Simulation summary

| crystal | space group | system | method | result | observed |
|---|---|---|---|---|---|
| Ca2PbS3 | P-3m1, trigonal | - | r²SCAN+rVV10 | density 4.41 g/cm^3; ΔE vs. competing phases 17 meV atom⁻¹; cohesive energy per atom 4.66 eV/atom | - |
| barium orthotellurate | P-1, triclinic | (210) facet | r²SCAN | surface formation energy 0.92 J/m^2 | - |
| Cu2CdTiSe4 | I-42m, tetragonal | - | HSE | volume per atom 23.6 Å³ per atom | - |
| Li2PbSiTe4 | I-42m, tetragonal | - | HSE | calculated smallest valence-to-conduction band separation at the same k-point 1.53 eV | - |
| KLiHfO3 | Cmcm, orthorhombic | - | r²SCANh | high-frequency dielectric constant ε∞ 2.98; wavenumber of the lowest optical phonon at the Γ point 55 cm-1; highest zone-centre vibrational frequency including the LO shift 796 cm-1 | - |
| SrNiH3 | P63/mmc, hexagonal | - | r²SCAN, from the optical spectrum | plasma frequency of the conduction electrons 3.07 eV | - |
| Th4TiGe4MoN14 | Cm, monoclinic | - | HSE | net spin moment 0.00 Bohr magnetons per atom | - |
| γ-copper monoiodide | F-43m, cubic | - | r²SCAN | density 5.79 g/cm^3; ΔE vs. competing phases 22 meV atom⁻¹; cohesive energy per atom 2.77 eV/atom | density 5.62 g/cm³ (marshite, 298 K), cohesive energy 2.66 eV per atom (heats of formation) |
| LiTaO2 | P63/mmc, hexagonal | temperature: 300, mass of: Li, mass: 1.0 | Boltzmann equation in PET-MAD, on a structure that the potential relaxed and DFT didn't, with Li's mass set to 1 | wave-like tunneling fraction of κL at room temperature from the Boltzmann transport equation with a machine learning potential and one element's atomic mass altered 0.17 %; relative contribution of four-phonon processes to the scattering of heat-carrying modes at room temperature, from the Boltzmann transport equation with a machine-learned potential and one element's atomic mass modified 6.0 %; phonon mean free path at 50% cumulative lattice thermal conductivity at room temperature (BTE, machine-learning potential, one element's mass changed) 95.9 nm; phonon BTE thermal conductivity in the a direction at room temperature from an ML potential with a modified mass for one atomic species 89.16 W m⁻¹ K⁻¹; κph,b (300 K, BTE with an ML potential, modified mass for one atomic species) 89.16 W m⁻¹ K⁻¹; phonon thermal conductivity in the c direction at room temperature from the Boltzmann transport equation using a machine-learned interatomic potential, with one element's mass altered 12.43 W m⁻¹ K⁻¹ | - |
| AgCuAl2Se4 | I-42m | - | perturbation theory (r²SCAN) | electronic dielectric constant supplied to AMSET 6.6 | - |
| PbInTeI | R3m | - | r²SCAN+rVV10 | density 6.46 g/cm^3; ΔE vs. competing phases 36 meV atom⁻¹; cohesive energy per atom 2.88 eV/atom | - |
| In5Ta5O4(CN2)F20 | P2, monoclinic | no spin | HSE | volume per atom 19.5 Å³ per atom | - |
| Sr3AgHBrF3 | Pmmn, orthorhombic | - | r²SCAN | ΔEf -2.65 eV/atom | - |
| Nb2Ni3RhZn2 | Pn-3m, cubic | - | r²SCAN | modulus of rigidity 31 GPa; Young's modulus 87 GPa | - |
| MgSb2 | I4122, tetragonal | temperature: 300, bands: hse06, carriers: electrons, doping: 19 | r²SCAN's bands fitted to HSE06's (with spin-orbit coupling) | Eg used (HSE06+SOC) 1.27 eV | - |
| ReRuSi2 | Fm-3m | - | time-dependent r²SCAN | main EELS peak energy (TDDFT) 24.9 eV | - |
| Sc3MgNbP5 | P63mc | - | r²SCAN | volume per atom 18.2 Å³ per atom | - |
| cubic strontium molybdenum trioxide | - | (110) facet | r²SCAN | surface formation energy 1.43 J/m^2 | - |
| BaCuAuO4 | C2/m, monoclinic | - | r²SCAN | net spin moment 0.00 Bohr magnetons per atom | - |
| ScTc2SiC | Cmcm, orthorhombic | (132) facet | r²SCAN | surface formation energy 2.08 J/m^2 | - |
| Te3S | P3121, trigonal | - | r²SCAN+rVV10 | volume per atom 31.4 Å³ per atom | - |
| YGa2 | P6/mmm, hexagonal | - | r²SCAN | volume per atom 20.8 Å³ per atom | volume 21.10 Å³/atom (diffraction) |
| Cu2SeS | P-4m2, tetragonal | - | G0W0@r²SCAN | G0W0 electron inelastic mean free path at 5 eV 4.7 nm; G0W0 quasiparticle lifetime of holes 2 eV below the Fermi level 2.2 fs; inelastic mean free path (IMFP) of 2 eV holes from G₀W₀ 0.6 nm | - |
| YZr2Co2NiSb3 | P3m1, trigonal | temperature: 300 | r²SCAN | lattice thermal conductivity along the c axis at room temperature (BTE, r2SCAN) 10.48 W m⁻¹ K⁻¹ | - |
| HgCdSi2As4 | I-4, tetragonal | - | HSE | calculated smallest valence-to-conduction band separation at the same k-point 0.96 eV | - |
| 3R-moly disulfide | - | - | DD-r²SCANH with spin-orbit coupling | offset of the lowest direct gap above the band gap computed with DD-r²SCANH 0.67 eV | - |
| tin monophosphide | Cmcm, orthorhombic | (010) facet | r²SCAN | vacuum work function 4.46 eV | - |
| ScGa3HO5 | C2/m | - | r²SCAN | lattice thermal conductivity along the a axis at room temperature from the Boltzmann transport equation with r2SCAN 3.32 W m⁻¹ K⁻¹; phonon thermal conductivity along b at room temperature from r²SCAN Boltzmann transport calculations 10.93 W m⁻¹ K⁻¹; lattice thermal conductivity along the c axis at room temperature (BTE, r2SCAN) 2.60 W m⁻¹ K⁻¹; phonon mean free path at 50% cumulative lattice thermal conductivity at room temperature (BTE, r2SCAN) 13.2 nm; κL (avg., isotopically pure, 300 K, r2SCAN-BTE) 5.71 W m⁻¹ K⁻¹; four-phonon contribution to the total scattering rate of heat-carrying phonons at room temperature (BTE, r2SCAN) 14.6 % | - |
| MgCd7Te16 | P-4, tetragonal | - | r²SCAN+rVV10 | ΔEf -0.32 eV/atom | - |
| ZrNb3O8 | P-4m2, tetragonal | - | r²SCAN | lowest of the three principal plasma energies 0.12 eV; median-to-maximum ratio of the plasma frequencies along the three principal axes 1; solar absorptance αs (flat surface) 52 %; light transmittance τv of a layer of thickness 10 nm under daylight illumination 81 %; −ε1/ε2 at 633 nm 0.00; reflectance (633 nm) 49 % | - |
| Be3P2 | P213 | - | r²SCAN+rVV10 | calculated E_gap 1.33 eV | - |
| olivine-type LiNiAsO4 | - | - | r²SCAN+U | maximum local magnetic moment 1.72 μ_B; magnetization 0.00 T; energetic preference for ferromagnetism over the lowest-lying alternative ordering -14 meV per magnetic atom | - |